DFT results

PBE gives tetragonal NbBi (I4₁md) (+1.6% biaxial strain in the (001) plane, other dimensions held) a calculated band gap of 0.00 eV.

PBE gives a nanosheet of ordered W₀.₅Mo₀.₅Te₂ a calculated band gap of 1.03 eV.

PBEsol gives tetragonal Pb₂SnNb₃O₉ (P4/mmm) (+4.5% shear strain between [001] and [100]) a calculated band gap of 0.00 eV.

LDA gives GaB7N4P4 (Pmm2) (at 3 GPa) a calculated band gap of 0.00 eV.

HSE06@PBE predicts that cubic Na₃PSe₄ (I4̄3m) (on the lattice of Na3SbSe4) has a calculated band gap of 2.25 eV.

PBEsol gives tetragonal SiO₂ (P4₁2₁2) (at 5 GPa) a calculated band gap of 5.70 eV. Experimentally, SiO2 (phase not stated) at ambient pressure has a band gap of 9.0 eV (300 K).

r2SCAN predicts that a nanosheet of ZrS₂ (+1.5% uniaxial strain along a shortest lattice vector) has a calculated band gap of 1.59 eV.

PBE+D3 gives orthorhombic NaAuClI (Pmm2) a calculated band gap of 0.79 eV.

HSE06@PBE gives double perovskite Sr₂MgWO₆ (I4/m) (+0.8% uniaxial strain along [001]) a calculated band gap of 4.86 eV. As measured, unstrained Sr2MgWO6 (I4/m) has an optical gap of 3.6 eV (onset of absorption, approximate).

PBE gives orthorhombic Pt₃NiSi₄ (Pmc2₁) (+1.5% biaxial strain in the (001) plane) a calculated band gap of 0.00 eV.

PBEsol predicts that monoclinic Rb₂GeSe₃ (C2/m) (-0.8% uniaxial strain along [001]) has a calculated band gap of 1.41 eV.

LAK predicts that cubic FeNi₂ (Fd3̄m) has a calculated band gap of 0.00 eV.

HSE06@PBE predicts that CdCl2 (R-3m) (+4.5% biaxial strain in the (0001) plane, other dimensions held) has a calculated band gap of 4.45 eV. Measurements on unstrained CdCl2 (R-3m) find a band gap of 6.4 eV (single crystal, near-normal-incidence reflectance).

GFN1-xTB (tight binding) predicts that Mo3SnS8 (P-6m2) (remark: doubtful: it relaxed to a cell whose proportions differ from the given one's by over 8%) has a calculated band gap of 0.58 eV.

r2SCANh predicts that In2GaAlP4 (R3m) has a calculated band gap of 1.87 eV. When Al0.25Ga0.25In0.5P (alloy, F-43m) is measured, the band gap is 2.25 eV (disordered alloy, at direct-indirect crossover composition).

PBEsol predicts that monoclinic AgCu₄Al₅ (C2/m) has a calculated band gap of 0.00 eV.